Computed values

- GeTiO4 in P-3m1: SevenNet-0 (machine-learned potential) atomic volume 23.1 A^3/atom
- O<sub>8</sub>Si<sub>3</sub>Zr in C2, under +1.5% shear between [010] and [100]: HSE06@PBE computed smallest valence-to-conduction band gap at the same k-point 6.963 eV
- Y2NiO4 in I4/mmm: LDA density of states within about 0.2 eV of the Fermi energy 0.378 states/eV per atom, spin polarization ratio near the Fermi energy -51.78 %, largest atomic spin magnetic moment 0.461 μB
- rock salt PbTe in Fm-3m: PW91 atomic volume 35.2 A^3/atom; vs measured: volume 33.36 Å³/atom (120 K, diffraction)